formula  symmetry  system  experiment  functional  theoretical band gap [eV]
C2H2N2O  Pnma, orthorhombic  at p = 1 GPa  -  HSE06+D3  5.3
C6H14F2N2O10Sn2  P-1, triclinic  at p = 2 GPa  -  sX-LDA  3.5
BaCdAsF  P4/nmm  +1.5% uniaxial strain along [001]  -  HSE06  1.8
InSbSeTe2  R3m, rhombohedral  at p = 6 GPa  -  rev-vdW-DF2  0.0
NiPtBi3  P21/m  -  -  HSE06  0.0
2H-WSe2  -  +2.25% [11-20]/[1-100] shear strain  unstrained WSe2 (P63/mmc): band gap 1.21 eV (indirect, bulk)  HSE06  1.5
YCo2Si2  I4/mmm  at 20 GPa  -  HSE12s  0.0
KGaTe2  I-42d, tetragonal  -  -  CAM-B3LYP  4.4
Ir2PtPd  P4/mmm, tetragonal  lattice parameters set to Ir2PtNi values  -  rVV10  0.0
CsBH2F2  P1  -  -  PBEsol  5.4
TaRh  P4/nmm, tetragonal  -  TaRh (phase not stated): band gap 0 eV (a metal, no gap)  vdW-DF3-opt1  0.0
HSbSe2  C2/m, monoclinic  -  -  HSE06+D3  1.3
VSnPtS6  Cm, monoclinic  -  -  r2SCAN+D3(BJ)  0.0
C4H12Cl2PtS2  P21/c, monoclinic  at p = 0.5 GPa  -  ωB97X  9.2
1T-PdSe2  P-3m1  +2.4% uniaxial strain along [0001], other dimensions held  unstrained PdSe2 (Pbca): band gap 0.4 eV (thermal gap)  HSE06  0.0
ZnO  F-43m  -  band gap 3.27 eV (zinc blende)  PBEsol+D3  0.8
HfSe2  Pnma, orthorhombic  -  HfSe2 (P-3m1): band gap 1.0 eV (295 K, scanning tunnelling spectroscopy)  LDA  0.0
rorisite (CaFCl)  P4/nmm, tetragonal  biaxially strained by -1.2% in the (001) plane  -  LDA  5.4
HfZr2VN4  C2  spins alternating (110) planes  -  HISS  0.0
CuGa4AlTe8  P-42m, tetragonal  under uniaxial strain of +3% in the [001] direction  -  LDA  0.2
In5AlP5As  P3m1, trigonal  -  -  PBEsol  0.5
IrRe3  Pm-3m, cubic  -  -  HSE12s  0.0
SrFe2Se4  I4/m, tetragonal  biaxially strained by +0.8% in the (001) plane  -  PBEsol  0.0
NaH6PO6  P212121  at 5 GPa  -  r2SCAN  6.6
Zr3CrAl3Si2  P-62m, hexagonal  -  -  r2SCAN  0.0
Cs2CdS2  Ibam, orthorhombic  -  -  HSE06  3.3
La2OSeF2  R-3m, rhombohedral  at p = 16 GPa  -  HSE06  4.1
kotulskite (PdTe)  P63/mmc, hexagonal  +3.38% [1-100]/[0001] shear strain  unstrained PdTe (NiAs type, P63/mmc): band gap 0 eV (a metal, no gap)  HSE03  0.0
ordered Ga0.6Al0.4P0.8As0.2  R3m, rhombohedral  -  -  HSE06  1.9
HfMoVS6  P312, trigonal  -  -  sX-LDA  0.0
Hf2NbSe2Te4  P3m1, trigonal  biaxially strained by +4.5% in the (0001) plane  -  MN12-SX  0.0
Ga5Al2P3Sb4  R3m, rhombohedral  biaxially strained by +3% in the (0001) plane  -  HSE06  0.0